DFT results

Sc3Ti5Ni8 (space group Pm-3m, cubic), (211) face, NSP calculation by DFT (r2SCAN) (remark: perhaps lowered by a distortion) -> surface energy 1.78 J/m²
CrCoSi2 (space group P21, monoclinic) by DFT (r2SCAN) -> volume 11.3 Å³ per atom
MgSb4Te4 (space group R-3m, rhombohedral), start: HSE06 by G₀W₀@HSE06 with spin-orbit coupling -> margin of the class by G0W0 0.16 eV, inversion energy by G0W0 (negative if inverted) 0.16 eV
Y2IrSe5 (space group P-1, triclinic), NSP calculation by r2SCAN+rVV10 -> volume 22.1 Å³ per atom
NiCu (space group P-6m2, hexagonal) by DFT (r2SCAN) -> bulk modulus 192 GPa
Mg3Ga2O4 (space group Pm, monoclinic) by DFT (r2SCAN) -> net moment 0.00 μB per atom
orthorhombic dicalcium silicide (space group Pnma, orthorhombic) by hybrid DFT (HSE06) -> computed band gap 0.67 eV [experiment: band gap = 0.9 eV (298 K)]
β-krypton(II) fluoride by r2SCAN+rVV10 -> computed band gap 3.27 eV
Zn2TiTe4 (space group Pnnm, orthorhombic) by r2SCAN+rVV10 -> volume 27.5 Å³ per atom
Ti3Mn2H2 (space group I4/mmm) by DFT (r2SCAN) -> energy of formation -0.28 eV per atom
Sc6MnNi (space group P-4, tetragonal) by DFT (r2SCAN) -> density 3.73 g/cm³, energy above competing phases 87 meV/atom, cohesive energy 4.07 eV/atom, states at Fermi level 0.97 per eV per atom
calcium scandium oxide (CaSc2O4) (space group Pmmn, orthorhombic) by DFT (r2SCAN) -> volume 13.4 Å³ per atom [experiment: CaSc2O4 (Pnma): volume = 11.80 Å³/atom (diffraction)]
Pt12(BF4)(PO4)(SO4)10 (space group P2, monoclinic), (10-1) face by DFT (r2SCAN) -> work function 6.37 eV
Rb2ZnSb2Te5 (space group P21/m, monoclinic) by HSEsol -> net moment 0.00 μB per atom
NaAuNb4Br4F24 (space group P-1, triclinic), (001) face by r2SCAN+rVV10 -> ionization potential 8.76 eV
W3Al8 (space group C2/m, monoclinic) by DFT (r2SCAN) -> shear modulus 121 GPa, Young's modulus 290 GPa
Sc3Ga5O12 (space group Ia-3d, cubic) by G0W0 with spin-orbit coupling -> computed band gap 6.28 eV
Ba2Al2O3(O2)2 (space group C2, monoclinic), NSP calculation by DFT (r2SCAN) -> energy of formation -2.59 eV per atom
Mg13Rh(CN2)14 (space group P-3m1, trigonal) by DFT (PBEsol) -> density 2.68 g/cm³, energy above competing phases 39 meV/atom, states at Fermi level 0.06 per eV per atom
NbSiO4 (space group P21, monoclinic) by DFT (r2SCAN) -> density 3.93 g/cm³, energy above competing phases 42 meV/atom, cohesive energy 6.61 eV/atom
CuFeRh2O5 (space group P-6m2) by r2SCAN+U (remark: the magnetic order is undecided) -> largest atomic moment 3.73 μB, magnetisation 0.19 T
HfPt4Al (space group Amm2, orthorhombic) by DFT (r2SCAN) -> energy of formation -1.03 eV per atom
3R-silver aluminium oxide, (01-12) face by DFT (r2SCAN) -> ionization potential 5.31 eV
MnRh3Sb4 (space group P21/c, monoclinic) by r2SCAN+rVV10 -> energy of formation -0.44 eV per atom
FeSc3O6 (space group Pna21) by r2SCAN+U -> computed band gap 3.35 eV
Fe6NiIr3 (space group R3m, rhombohedral), (11-20) face by DFT (r2SCAN) -> surface energy 2.26 J/m²
Sr8Ti5Tc3O24 (space group Pmmm, orthorhombic), (012) face by r2SCAN+U -> surface energy 1.39 J/m²
Sr2RuNbO6 (space group P63/mmc, hexagonal) by DFT (r2SCAN) -> net moment 0.00 μB per atom
Nb3Mn2FeSi3 (space group Amm2, orthorhombic) by r2SCAN+rVV10 -> bulk modulus 170 GPa
SrMnZr2O6 (space group R3, rhombohedral) by r2SCAN+U -> energy of formation -3.33 eV per atom
BaCr2SnS5 (space group P-1, triclinic) by DFT (r2SCAN) -> volume 24.5 Å³ per atom
NbFe4Si2 (space group P42/mnm) by DFT (r2SCAN) -> volume 12.7 Å³ per atom